Simulation summary

Q: What does r²SCAN give for VFeAs2 (space group P21/m, No. 11)?
A: The volume is 15.2 Å³/atom.

Q: What does r²SCAN give for B2 YAu?
A: The volume is 23.0 Å³/atom.
In experiments on it, the volume is 22.54 Å³/atom (diffraction).

Task: estimate the r2SCAN+U result for Na2CoCl4 (space group Pnma, No. 62).
Answer: volume 25.1 Å³/atom

Q: What does GGA-PBE give for Rb2MgBeF6 (space group Fm-3m, No. 225)?
A: The volume is 12.6 Å³/atom.

Task: estimate the GGA-PBE result for YWC2 (space group Pnma, No. 62).
Answer: volume 13.1 Å³/atom

Task: estimate the GGA-PBE result for VP2O7 (space group P-1, No. 2).
Answer: volume 13.2 Å³/atom
Measurements on it find a volume of 13.61 Å³/atom (293 K, diffraction).

Q: What does GGA-PBE give for CsCd4As3 (space group P4/mmm, No. 123)?
A: The volume is 29.0 Å³/atom.
As measured, it has a volume of 27.29 Å³/atom (200 K, diffraction).

Q: What does HSE give for Li3NbO4 (space group Pnma)?
A: The volume is 11.6 Å³/atom.
In the lab, Li3NbO4 (C2/m) shows a volume of 9.39 Å³/atom (20 K, diffraction).

Q: What does HSE give for cubic perovskite KMnF3?
A: The volume is 14.9 Å³/atom.
In the lab, it shows a volume of 14.66 Å³/atom (190 K, diffraction).

Q: What does r²SCAN give for Si7O2N7H3 (space group P1, No. 1)?
A: The volume is 12.8 Å³/atom.

Task: estimate the GGA-PBE result for Er2HfO4Br2 (space group Ccce, No. 68).
Answer: volume 19.0 Å³/atom

Task: estimate the r²SCAN result for ThP2 (space group Pnma, No. 62).
Answer: volume 22.0 Å³/atom

Q: What does r2SCAN+rVV10 give for hexagonal Li3P (space group P63/mmc)?
A: The volume is 14.5 Å³/atom.
Measurements on Li3P (P63/mmc) find a volume of 14.63 Å³/atom (167 K, diffraction).

Task: estimate the GGA-PBE result for TaWC (space group P4/mmm, No. 123).
Answer: volume 13.0 Å³/atom

Q: What does GGA-PBE give for CaBeCdP2 (space group P21/m, No. 11)?
A: The volume is 19.4 Å³/atom.

Task: estimate the r²SCAN result for PtRhO4 (space group Cmmm).
Answer: volume 10.6 Å³/atom

Q: What does GGA-PBE give for BaSbF5 (space group P4/nmm, No. 129)?
A: The volume is 18.1 Å³/atom.
As measured, BaSbF5 (Pbcm) has a volume of 17.44 Å³/atom (diffraction).

Task: estimate the r²SCAN result for Na4Co5S10 (space group C2/m, No. 12).
Answer: volume 16.8 Å³/atom

Task: estimate the HSEsol result for tetragonal Ag2HgI4.
Answer: volume 36.8 Å³/atom
In the lab, Ag2HgI4 (I-4) shows a volume of 36.01 Å³/atom (diffraction).

Q: What does r2SCAN+U give for Sr4MnO5 (space group P21/m, No. 11)?
A: The volume is 15.9 Å³/atom.

Q: What does r2SCAN+U give for GaCrCl3 (space group Cc)?
A: The volume is 24.2 Å³/atom.

Q: What does GGA-PBE give for NdCuS2 (space group P21/c, No. 14)?
A: The volume is 20.1 Å³/atom.
Experimentally, NdCuS2 (P21/c) has a volume of 19.83 Å³/atom (diffraction).

Task: estimate the r2SCAN+U+rVV10 result for Co2O3 (space group C2/m, No. 12).
Answer: volume 9.5 Å³/atom

Task: estimate the r²SCAN result for EuNi2P2 (space group I4/mmm).
Answer: volume 14.6 Å³/atom
Measurements on it find a volume of 14.68 Å³/atom (diffraction).